DFT results

| Compound | Space group | Case | experimental value | Functional | Remark | Result |
|---|---|---|---|---|---|---|
| SnCl4 | P2/c | - | - | r2SCAN+D3(BJ) | - | a-axis length 6.306 Å; unit-cell parameter b 7.192 Å; c-axis length 6.182 Å; D_calc 3.257 g/cm^3; mean NN distance 2.396 Å; β (conventional cell) 108.7 deg |
| NbFeSb half-Heusler | - | - | - | LDA | - | E_f -0.39 eV/atom |
| ordered CuIn0.5Al0.5O2 | P-3m1 | - | - | SCAN | doubtful: it includes the strain energy of another functional's geometry | E_f -1.75 eV/atom |
| Ge1 Pd1 Pt1 Si1 | Pmn2_1 | - | - | GGA-PBE | - | a-axis length 3.610 Å; unit-cell parameter b 5.742 Å; c-axis length 6.155 Å; D_calc 10.47 g/cm^3; mean NN distance 2.492 Å |
| W2SSe3 | P-6m2 | - | - | optB88-vdW | doubtful: it includes the strain energy of another functional's geometry | E_f -0.64 eV/atom |
| tetragonal BaTiO3 | P4mm | at 8 GPa | BaTiO3 (P4mm) at ambient pressure: density = 5.9 g/cm³; BaTiO3 (ferroelectric tetragonal perovskite, P4mm) at ambient pressure: a = 3.992, c = 4.036 Å (300 K) | GGA-PBEsol | - | a-axis length 3.928 Å; c-axis length 3.942 Å; D_calc 6.367 g/cm^3; mean NN distance 2.098 Å |
| Re1 S2 Se2 Sn1 | P3m1 | - | - | LDA | - | E_f -0.17 eV/atom |
| As2 Cu3 K3 | R-3m | +1.5% biaxial strain in the (0001) plane | - | GLLB-SC | - | mh* (harmonic average over directions) 0.954 m₀ |
| O9 Te1 W2 | Cmmm | +3% shear strain between [100] and [001] | - | GGA-PBE | doubtful | mh* (harmonic average over directions) 1.690 m₀ |
| Ba1 Cd1 Sn2 | Amm2 | - | - | GGA-PBEsol | - | cell volume per atom 33.1 Å³ per atom |
| W2MoS5Se | Cm | -2% uniaxial strain along [010] | - | PBE+D3(BJ) | - | mh* (harmonic average over directions) 0.721 m₀; elastic strain energy 5.349 meV atom⁻¹; uniaxial tensile stress (negative in compression) -4.816 GPa |
| B2 ScRu | Pm-3m | -1.5% uniaxial strain along [110] | - | GGA-PBE | - | DOS within ~0.2 eV of EF 0.930 states/eV per atom; ⟨vF⟩ 5.133 10⁵ m/s; elastic strain energy 1.581 meV atom⁻¹; uniaxial tensile stress (negative in compression) -2.064 GPa |